Computed values

Task: estimate the HSEsol result for rock salt PbTe.
Answer: calculated Eg 1.06 eV
In the lab, it shows a band gap of 0.29 eV (cubic, 300 K).

Q: What does MACE-MPA-0 (machine-learned potential) give for NbRh (P63/mmc)?
A: The formation enthalpy is -0.04 eV/atom.

Q: What does AM05 give for O1 Zn1?
A: The calculated Eg is 0.80 eV.
When it is measured, the band gap is 3.44 eV (0 K, direct).

Task: estimate the DFT (r2SCAN) result for zinc blende AlP (+0.75% shear strain between [001] and [110]).
Answer: energy difference ΔE with respect to the unstrained lattice 0.196 meV atom⁻¹ and τ 0.500 GPa

Task: estimate the DFT-PBE result for Hg1 Se4 Zn3 (P-43m).
Answer: atomic volume 25.2 Å3/atom

Task: estimate the DFT (LDA) result for Al1 Au2 Li1 (Fm-3m).
Answer: density of electronic states g(E) within roughly 0.2 eV on either side of the Fermi level 0.243 states/eV per atom, ⟨vF⟩ 13.03 10⁵ m/s, Hill-averaged shear modulus GH 40.02 GPa, Hill-averaged Young's modulus 108.4 GPa, elastic stiffness constant C11 147.5 GPa and elastic stiffness constant C12 112.5 GPa

Q: What does DFT-PBEsol give for Ga1 N2 Y1 (I-42d) (remark: doubtful: the cell is unstable against strain in DFT)?
A: The elastic stiffness constant C11 is 364.6 GPa, the elastic stiffness constant C12 is 114.1 GPa, the elastic stiffness constant C13 is 105.6 GPa, the elastic stiffness constant C33 is 105.0 GPa and the elastic stiffness constant C44 is 63.20 GPa.

Task: estimate the PET-OMAD-S (machine-learned potential) result for Rb3TaO8 (I-42m) (remark: without LO-TO splitting).
Answer: highest Γ-point phonon frequency 885 1/cm
Experimentally, it has a highest zone-centre phonon of 831 cm⁻¹ (powder, room-temperature Raman).